zincblende gallium monoarsenide, +3% uniaxial strain along [001] / GFN1-xTB (tight binding) / volume per atom: 24.3 Å3/atom; vs lab value: unstrained GaAs (F-43m): volume = 22.59 Å³/atom (diffraction)
ZrIr2Zn (space group Fm-3m) / LDA / volume per atom: 15.0 Å3/atom